Calculated properties

compound  space group  theory  remark  result  measured
Au4Bi2S  P2_1/m, #11  r²SCAN+rVV10  -  cell volume per atom 22.0 Å3/atom  -
FeThN2  P4/mmm, #123  r2SCAN meta-GGA  -  bulk modulus B 193 GPa  -
KSrMg2CoFe7O16  P1, #1  HSE06 hybrid DFT  -  magnetic moment per atom 0.00 μB per atom  -
AgBi2SbO6  Pm, #6  r²SCAN+rVV10  -  magnetic moment per atom 0.00 μB per atom  -
Ag4MnO3S  P1  r²SCAN+rVV10  the magnetic order is undecided  maximum on-site magnetic moment 4.24 μ_B; spontaneous magnetization 0.02 T; magnitude of the spin polarization at the Fermi level 3 %; ferromagnetic stabilization energy relative to the lowest competing magnetic order -30 meV per magnetic atom  -
Na2Mn2S3  C2/c, #15  r2SCAN meta-GGA  -  maximum on-site magnetic moment 4.07 μ_B; spontaneous magnetization 0.00 T; ferromagnetic stabilization energy relative to the lowest competing magnetic order -211 meV per magnetic atom  -
CoTi2WN5  Cm, #8  r2SCAN meta-GGA  -  ΔEf -0.96 eV atom⁻¹  -
FePO4  C2, #5  r²SCAN+U  -  bulk modulus B 26 GPa  FePO4 (P3121): bulk modulus 24.2 GPa (high-pressure neutron powder diffraction)